## Cs$_2$CuGaCl$_6$ (space group Fm$\bar{3}$m, #225)
r2SCAN+rVV10 results
mean atomic volume: 24.4 Å3/atom

## Cs$_2$NbVSe$_6$ (space group Cm, #8)
DFT (r2SCAN) results
mean atomic volume: 30.6 Å3/atom

## K$_2$FeIO$_6$ (space group R$\bar{3}$m, #166)
r2SCAN+U results
mean atomic volume: 13.4 Å3/atom

## AgIn$_3$Te$_5$ (space group C222, #21)
DFT (r2SCAN) results
mean atomic volume: 35.5 Å3/atom

## Rb$_2$NaNiO$_3$ (space group Amm2, #38)
DFT (r2SCAN) results
mean atomic volume: 18.1 Å3/atom

## MgGe(BO$_3$)$_2$ (space group R$\bar{3}$, #148)
hybrid DFT (HSE06) results
mean atomic volume: 8.7 Å3/atom

## LiIO4 (space group Pnc2)
DFT (r2SCAN) results
mean atomic volume: 11.0 Å3/atom
experiment: LiIO4 (P21/c): volume 14.40 Å³/atom (diffraction)

## Cd$_3$MnTe$_2$Se$_2$ (space group C2, #5)
DFT (r2SCAN) results
mean atomic volume: 30.9 Å3/atom

## CaO4H4(O2) (space group C2/m)
DFT (r2SCAN) results
mean atomic volume: 11.1 Å3/atom

## Co$_7$Pt (space group P4/mmm, #123)
DFT (r2SCAN) results
mean atomic volume: 11.5 Å3/atom

## LiRu$_4$ZnP$_4$ (space group I4mm, #107)
DFT (r2SCAN) results
mean atomic volume: 15.9 Å3/atom

## CdIBr (space group R$\bar{3}$, #148)
DFT (PBE) results
mean atomic volume: 51.2 Å3/atom

## KYbH$_3$ (space group Pnma, #62)
DFT (PBE) results
mean atomic volume: 17.5 Å3/atom

## NaVSe$_2$ (space group P2/c, #13)
DFT (PBE) results
mean atomic volume: 21.0 Å3/atom

## NaMnMoN$_3$ (space group Cc, #9)
hybrid DFT (HSE06) results
mean atomic volume: 14.3 Å3/atom

## MgInSe$_2$ (space group I$\bar{4}$, #82)
r2SCAN+rVV10 results
mean atomic volume: 30.0 Å3/atom

## GdZnAlTe4 (space group Pnma)
r2SCAN+rVV10 results
mean atomic volume: 32.6 Å3/atom

## NbVCl6 (space group R-3)
r2SCAN+U results
mean atomic volume: 23.1 Å3/atom

## LaAuBi (space group P6$_3$/mmc, #194), NM calculation
DFT (PBE) results
mean atomic volume: 28.9 Å3/atom

## B$_2$S$_3$Cl$_2$ (space group P2$_1$, #4)
r2SCAN+D4 results
mean atomic volume: 25.1 Å3/atom

## NbRuSi (space group Ima2, #46)
DFT (r2SCAN) results
mean atomic volume: 14.6 Å3/atom

## Nb$_2$B$_5$ (space group C2/m, #12)
DFT (PBE) results
mean atomic volume: 9.6 Å3/atom

## SiH$_2$F$_2$ (space group P2$_1$/c, #14)
r2SCAN+D3 results
mean atomic volume: 13.1 Å3/atom

## In$_2$CrAsTe$_3$ (space group R3m, #160)
r2SCAN+rVV10 results
mean atomic volume: 29.8 Å3/atom